DFT results

Formula  Space group  Functional  Volume [Å³ per atom]  experimental value
Co2NiPAs2  Cmc21  PBE  13.3  -
fcc Pd  -  optB88-vdW  15.3  volume 14.71 Å³/atom (diffraction)